Calculated properties

cubic NbAlBa$_2$O$_6$ (Fm$\bar{3}$m) by HSE06 hybrid DFT => volume 13 Å³/atom
cubic CaGeF$_6$ (Fm$\bar{3}$m) by DFT (PBEsol) => volume 17 Å³/atom
hcp Fe (P6$_3$/mmc) by vdW-DF2 => volume 11 Å³/atom [measured: Fe (Im-3m): volume = 11.78 Å³/atom (298 K, diffraction)]
HfNb2 (P-6m2) by DFT (PBEsol) => volume 19 Å³/atom
Y2ScInO (P4/mmm) by DFT (PBEsol) => volume 20 Å³/atom
monoclinic ZrRb$_2$ClI$_3$Br$_2$ (Cm), uniaxial [001] strain of +1% by PET-OMat-S (machine-learned potential) => volume 42 Å³/atom
GaAl3N4 (R-3m), -3% biaxial strain in the (0001) plane by PET-MAD-S 1.6 (machine-learned potential) => volume 8 Å³/atom
K2O (P42/mnm) by DFT-LDA => volume 24 Å³/atom [measured: K2O (Fm-3m): volume = 22.22 Å³/atom (diffraction)]
monoclinic SnHfS$_3$Se (Pm) by r²SCAN+D3(BJ) => volume 24 Å³/atom
trigonal Al$_6$P$_2$AsSb$_3$ (P3m1), -3% equibiaxial strain in (11$\bar{2}$0) by PET-OMAD-S (machine-learned potential) => volume 24 Å³/atom
rhombohedral AlV$_3$Nb$_2$ (R$\bar{3}$m), -2.4% equibiaxial strain in (11$\bar{2}$0) by HSE06 hybrid DFT => volume 15 Å³/atom
monoclinic TaSrP$_2$O$_8$ (C2/m), +2% equibiaxial strain in (001) by DFT (PBEsol) => volume 14 Å³/atom
tetragonal Ru$_3$NbSi$_2$ (P4/mmm) by optB86b-vdW => volume 14 Å³/atom
SnGeTe3 (P-31m) by vdW-DF3-opt2 => volume 31 Å³/atom
tetragonal TiPbO$_3$, +1% equibiaxial strain in (100) by r2SCAN meta-GGA => volume 13 Å³/atom [measured: unstrained TiPbO3 (P4mm): volume = 12.63 Å³/atom (diffraction)]
tetragonal CuNiCo (P4mm) by EAM (force field) => volume 11 Å³/atom
tetragonal SnMoW (I4/mmm), at 4.5 GPa by OFR2 => volume 18 Å³/atom
tetragonal WTaTi$_2$N$_4$ (I4/mmm) by MACE-MPA-0 (machine-learned potential) => volume 10 Å³/atom
trigonal Nb$_2$HfZrN$_4$ (P3m1) by DFT (PBEsol) => volume 11 Å³/atom
monoclinic HgCdZn$_2$S$_3$Se (Pm), -1.2% equibiaxial strain in (001) by PET-OMAD-S (machine-learned potential) => volume 22 Å³/atom
tetragonal CdLi$_2$I$_4$ (P$\bar{4}$2m), -1.2% equibiaxial strain in (001) by r²SCAN+D3(BJ)-ATM => volume 36 Å³/atom
CdI2-type HfSe$_2$ by r²SCAN+D3(BJ) => volume 25 Å³/atom
orthorhombic Co$_4$Ca$_2$B$_4$ON (Cmmm), uniaxial [100] strain of +1.2% by CHGNet 0.3.0 (machine-learned potential) => volume 11 Å³/atom
orthorhombic Ti$_3$ZrN$_2$ (Amm2) by PET-MAD-S 1.6 (machine-learned potential) => volume 13 Å³/atom
AlGaIn₂P₄ (I-42m) by r2SCAN meta-GGA => volume 23 Å³/atom
orthorhombic Cd$_3$SeTe$_2$ (Imm2) by DFT (PBEsol) => volume 32 Å³/atom
cubic Ni$_3$Hf (Pm$\bar{3}$m) by HISS => volume 12 Å³/atom
tetragonal In$_2$LiAgSe$_4$ (I$\bar{4}$) by WC => volume 27 Å³/atom
rhombohedral CoRu$_4$Mo (R3) by r²SCAN+rVV10 => volume 13 Å³/atom
c-Zr$_3$N$_4$, +1% equibiaxial strain in (110) by GAM => volume 12 Å³/atom [measured: unstrained Zr3N4 (I-43d): volume = 10.94 Å³/atom (diffraction)]
MgSc3Fe2 (P4/mmm) by PET-OMat-S (machine-learned potential) => volume 18 Å³/atom
Ti$_3$C$_2$Ga MAX phase by r²SCAN+rVV10 => volume 12 Å³/atom